Simulation summary

We ran an estimate of Ce³⁺'s light (PBEsol ΔSCF and a learned potential's force constants) on tetragonal BaLa2O5Zn (I4/mcm) and found that its estimated ΔE_Stokes(Ce³⁺) is 0.32 eV and its estimated FWHM of each of the two Ce³⁺ emission bands at 300 K is 234 meV.
When cubic CoTa3 (Pm-3n) is calculated with r²SCAN, the G is 107 GPa and the elastic modulus (E) is 274 GPa.
We ran HSE on hexagonal CuNd3S7Sn (P63) and found that its volumetric mass density is 5.12 g cm⁻³ and its energy relative to competing phases is -29 meV atom⁻¹. When CuNd3S7Sn (P63) is measured, the density is 5.267 g/cm³ (hexagonal, calculated from X-ray cell).
When orthorhombic AlGeInS (I212121) is calculated with r²SCAN, the G is 28 GPa and the elastic modulus (E) is 71 GPa.
We ran r²SCAN on X2-LSO and found that its equilibrium crystal shape (ECS) elongation is 1.139, its flatness of the minimum-surface-energy crystal shape is 1.13, its relative area of the most exposed facet family in the Wulff construction is 19 %, its ⟨γ⟩_Wulff is 1.31 J m⁻², its energy of formation of a 5 nm nanocrystal is -3.483 eV/atom and its sphericity Ψ of the equilibrium particle shape is 0.92.
When a (103) slab of tetragonal IrLa4 (I41/amd) is calculated with r²SCAN, the workfunction is 2.7 eV.
We ran HSE on monoclinic BBrMg2N2 (C2/c) and found that its calculated Eg (direct) is 5.12 eV and its calculated SOC-corrected band gap is 4.64 eV.
When TiTa8 (I4/mmm) is calculated with r²SCAN+rVV10, the equilibrium crystal shape (ECS) elongation is 1.02, the flatness of the minimum-surface-energy crystal shape is 1, the ⟨γ⟩_Wulff is 2.79 J m⁻², the energy of formation of a 5 nm nanocrystal is 0.418 eV/atom and the sphericity Ψ of the equilibrium particle shape is 0.96.
We ran r²SCAN on Cu6FeTiSe8 (P-42m) (remark: the magnetic order is undecided) and found that its largest local moment is 2.99 μ_B, its magnetization is 0.07 T, its magnitude of the spin polarisation P at the Fermi energy is 62 % and its lowest energy among non-FM spin configurations, referenced to FM is 7 meV per magnetic atom.
We ran r²SCAN on monoclinic BiLu15O56Zr16 (C2) and found that its formation enthalpy is -3.6 eV/atom.
When a (010) slab of orthorhombic MoO3Y (Pnma) is calculated with r²SCAN+U+rVV10 (remark: may be polar), the surface energy σ is 2.1 J m⁻².
When Sc3SiS2 (Immm) is calculated with r²SCAN, the formation enthalpy is -1.7 eV/atom.
When trigonal As6BiK3Se12 (P-3) is calculated with r²SCAN+rVV10, the bulk modulus B0 is 19 GPa.
We ran r²SCAN+U on hexagonal molybdenum trioxide (P-62m) and found that its net magnetization is 0.0 Bohr magnetons per atom.
We ran r²SCAN on a (1-10) slab of triclinic Ba3Fe3N5 (P-1) and found that its surface energy σ is 0.6 J m⁻².
When tetragonal AgF6LuRb2 (I4/m) is calculated with r²SCAN, the volume is 18 Å³ per atom.
When tetragonal CuFe (P4/mmm) is calculated with r²SCAN, the bulk modulus B0 is 163 GPa.
We ran r²SCAN+U+rVV10 on alpha-bismuth ferrite and found that its bulk modulus B0 is 124 GPa. In experiments on BiFeO3 (R3c), the bulk modulus is 100 GPa (powder, synchrotron XRD in a diamond anvil cell at room temperature).
When monoclinic AlCs3Te3 (P21/c) is calculated with r²SCAN+rVV10, the calculated band-gap energy is 2.6 eV.
We ran HSE on orthorhombic strontium zirconate (Cmcm) and found that its net magnetization is 0.0 Bohr magnetons per atom.
We ran r²SCAN on a (301) slab of A-site-ordered perovskite Cu3Fe4O12Sr and found that its surface energy σ is 1.2 J m⁻².
When tetragonal AuO32Zr15 (I-42m) is calculated with HSE, the calculated band-gap energy is 2.0 eV.
We ran r²SCAN+rVV10 on tetragonal tetrapalladium sulfide (P-421c) and found that its equilibrium crystal shape (ECS) elongation is 1, its flatness of the minimum-surface-energy crystal shape is 1.037, its relative area of the most exposed facet family in the Wulff construction is 29 %, its ⟨γ⟩_Wulff is 1.54 J m⁻², its energy of formation of a 5 nm nanocrystal is -0.053 eV/atom and its sphericity Ψ of the equilibrium particle shape is 0.97.
When a dilute Bi solute in cubic BHf4N3 (Pm-3m) is calculated with r²SCAN, the dissolution energy of bismuth is 6.45 eV, the heat of solution of bismuth at its solubility limit is 6.59 eV and the lattice volume change per dissolved bismuth atom is 10.0 Å³.